DFT results

NaBi4Mg2O4F9 in Cmc21 by HSE06 -> computed energy gap 4.50 eV
Zn₂Al₂Ge in I4/mmm, no. 139 by vdW-DF-cx -> computed energy gap 0.00 eV
PbDyBi₃Si₃O₁₃ in P3, no. 143 by HSE06 (remark: 4f levels left out) -> computed energy gap 5.00 eV
CuBe2BS4 in I-42m by HSE06 -> computed energy gap 3.39 eV
Pb₃Bi₂Te₆ in P3₁12, no. 151 by r2SCAN+rVV10 -> computed energy gap 0.85 eV
CsNaY₃(O₂)F₉ in P1, no. 1 by HSE06 -> computed energy gap 6.70 eV
(NH₄)₃Pb₃BiTe₄F₄ in P3m1, no. 156 by HSE06 -> computed energy gap 0.56 eV
silicon phosphide in P3̄m1, no. 164 by GW (G0W0@r2SCAN) -> computed energy gap 1.86 eV [experiment: SiP (Cmc21): band gap = 1.71 eV]
magnesium iodide in P4₂/mnm, no. 136 by HSE06 -> computed energy gap 3.17 eV
In2PbSnBi2 in P-6m2 by r²SCAN -> computed energy gap 0.00 eV
TiNbSi₂Te₂ in P4mm, no. 99 by r2SCAN+rVV10 -> computed energy gap 0.00 eV
bismuth oxysulfide in Pnnm, no. 58 by r2SCAN+rVV10 -> computed energy gap 1.17 eV
BaSr₂(AsO₄)₂ in R3̄m, no. 166 by HSE06 -> computed energy gap 6.10 eV
In₄AsSe in P3̄m1, no. 164 by r²SCAN -> computed energy gap 0.00 eV
Ag6ZnBe2Si3Se12 in I-4 by HSE06 -> computed energy gap 2.27 eV
Te2Se in P21212 by r²SCAN -> computed energy gap 1.23 eV